Formula, Symmetry, Case, Theory, Remark, Result, experiment
NaLaIn2I6, R3, under uniaxial strain of -1.5% in the [0001] direction, SCAN, -, reciprocal of the direction-averaged inverse hole effective mass 1.408 m_0, -
MgSnSeTe, P63mc, -, r²SCAN+rVV10, -, reciprocal of the direction-averaged inverse hole effective mass 0.457 m_0, -
In2MoWN6, R3, -, DFT (LDA), -, reciprocal of the direction-averaged inverse hole effective mass 0.912 m_0, -
Na2MnF6, P-31m, -, DFT-HSE06, doubtful, reciprocal of the direction-averaged inverse hole effective mass 5.881 m_0, -
C6H4S4, P-1, -, rVV10, -, reciprocal of the direction-averaged inverse hole effective mass 2.543 m_0, -
LiBSe2, I-42d, -1% uniaxial strain along [001], DFT-r2SCAN, -, reciprocal of the direction-averaged inverse hole effective mass 0.389 m_0; median photon energy hν for optical transitions 6.386 eV; strain energy 0.262 meV per atom; uniaxial stress σ (positive in tension) -0.426 GPa, -
SiH2Br2, C2/c, -, r²SCAN+D3(BJ), -, reciprocal of the direction-averaged inverse hole effective mass 2.821 m_0, -
Na2MgSnSSe3, Cm, -, DFT-HSE06, doubtful, reciprocal of the direction-averaged inverse hole effective mass 1.105 m_0, -
YInCl6, C2/c, -, v2-sregTM, -, reciprocal of the direction-averaged inverse hole effective mass 1.585 m_0, -
oxammite (C2H10N2O5), -, under 4 GPa pressure, LAK, doubtful, reciprocal of the direction-averaged inverse hole effective mass 4.309 m_0, -
C6H8Cl2N2Pt, P2/c, -, HSE12s+SOC, doubtful, reciprocal of the direction-averaged inverse hole effective mass 0.705 m_0, -
C13H11Br2N2Sb, Cm, "(001) biaxial strain, ε = -1%", DFT-r2SCAN, doubtful: the cell may not be fully relaxed, reciprocal of the direction-averaged inverse hole effective mass 4.377 m_0, -
CdZn4Se3Te2, Cm, "(001) biaxial strain, ε∥ = +1.6%, ε⊥ = 0", DFT (LDA), doubtful, reciprocal of the direction-averaged inverse hole effective mass 0.134 m_0, -
Ga3Sc4BN8, P3m1, -, DFT-r2SCAN, doubtful, reciprocal of the direction-averaged inverse hole effective mass 0.634 m_0, -
nickel(II) orthosilicate spinel, -, under uniaxial strain of -1.5% in the [111] direction, DFT-r2SCAN, -, reciprocal of the direction-averaged inverse hole effective mass 1.356 m_0; maximum atom-resolved spin moment 1.663 μ_B; strain energy 1.874 meV per atom; uniaxial stress σ (positive in tension) -4.067 GPa, "unstrained Ni2SiO4 (Pnma): ordered moment 2.08 μB (for Ni, 2 K, neutron powder diffraction)"
PbZrO3, R-3c, +3% shear strain between [1-100] and [0001], DFT-r2SCAN, -, reciprocal of the direction-averaged inverse hole effective mass 0.783 m_0; median photon energy hν for optical transitions 6.588 eV; strain energy 1.148 meV per atom; stress in shear 1.506 GPa, -
Al2Hf2O7, C2/m, -, DFT-PBEsol, -, reciprocal of the direction-averaged inverse hole effective mass 1.651 m_0, -
BaAgPO4, P-42c, -, DFT-r2SCAN, -, reciprocal of the direction-averaged inverse hole effective mass 2.022 m_0; median photon energy hν for optical transitions 10.82 eV; energy relative to the ordered I-4 structure 57.46 meV per atom, -
cubic cesium silver bismuth chloride, -, "(001) biaxial strain, ε∥ = -2.25%, ε⊥ = 0", DFT-r2SCAN, -, reciprocal of the direction-averaged inverse hole effective mass 0.386 m_0; strain energy 8.502 meV per atom; mean biaxial stress (tension positive) -1.853 GPa, -
KRb2Ag3O6, C2/m, "C2/m-ordered, unlike-pair fraction 67%", vdW-DF-cx, -, reciprocal of the direction-averaged inverse hole effective mass 1.653 m_0, -
KAlSe2, I4/mcm, "(001) biaxial strain, ε = -1.2%", revTPSS, doubtful, reciprocal of the direction-averaged inverse hole effective mass 0.788 m_0, -
Ta2SnO6, C2/c, -, DFT-PBEsol, -, reciprocal of the direction-averaged inverse hole effective mass 1.071 m_0, -
carbon diselenide, Pbcn, -, BEEF-vdW, -, reciprocal of the direction-averaged inverse hole effective mass 1.286 m_0, -
Ga3Al2P4As, R3m, "(0001) biaxial strain, ε = +0.5%", DFT-PBEsol, -, reciprocal of the direction-averaged inverse hole effective mass 0.233 m_0; strain energy 0.536 meV per atom; mean biaxial stress (tension positive) 0.919 GPa, -
C6H10O6, C2, under 2 GPa pressure, DFT-r2SCAN, doubtful, reciprocal of the direction-averaged inverse hole effective mass 2.522 m_0, -
B2PAs, I-42d, under uniaxial strain of -0.8% in the [001] direction, r²SCAN+rVV10, -, reciprocal of the direction-averaged inverse hole effective mass 0.253 m_0; strain energy 0.784 meV per atom; uniaxial stress σ (positive in tension) -2.390 GPa, -
scheelite-type LuVO4, I41/a, +1.6% biaxial strain in the (001) plane, DFT-r2SCAN, doubtful, reciprocal of the direction-averaged inverse hole effective mass 2.215 m_0, -
Cd4OS3, Pmn21, -, LAK, -, reciprocal of the direction-averaged inverse hole effective mass 0.470 m_0, -
C27H22N2O, P-1, under 2 GPa pressure, r²SCAN+D3(BJ), doubtful: the cell isn't fully relaxed, reciprocal of the direction-averaged inverse hole effective mass 2.140 m_0, -
SrCaCu4O4, I-4m2, -, DFT (LDA), -, reciprocal of the direction-averaged inverse hole effective mass 0.673 m_0, -
α-cristobalite SiO2, P41212, +1.5% shear strain between [001] and [110], rMS-RPBEl, -, reciprocal of the direction-averaged inverse hole effective mass 1.661 m_0; strain energy 0.822 meV per atom; stress in shear 1.159 GPa, -
ScIn2B2N5, R3m, -, DFT-r2SCAN, -, reciprocal of the direction-averaged inverse hole effective mass 0.534 m_0, -